Experimentally, LiBa4Ga5Se12 (P-421c) has a = 13.591, c = 6.515 Å (93 K, diffraction). LiBa<sub>4</sub>Ga<sub>5</sub>Se<sub>12</sub> in P-42<sub>1</sub>c was studied in HSEsol, where its lattice parameter along the a axis equals 13.555 Å and its lattice parameter c equals 6.481 Å.

Within RPBE, SmAlO<sub>3</sub> (samarium monoaluminate) in Pnma is found to have a stiffness matrix element C33 of 341 GPa, a stiffness matrix element C44 of 127 GPa and a stiffness matrix element C66 of 138 GPa.

Within r²SCAN+D4, Ba<sub>4</sub>Ru<sub>3</sub>O<sub>10</sub> in Cmce is found to have a stiffness matrix element C33 of 166 GPa, a stiffness matrix element C44 of 52.2 GPa and a stiffness matrix element C66 of 45.2 GPa.

Measurements on ZnSiP2 (I-42d) find a static permittivity of 11.2. Within HSEsol, chalcopyrite ZnSiP2 in I-42d is found to have a static dielectric constant κ of 10.6.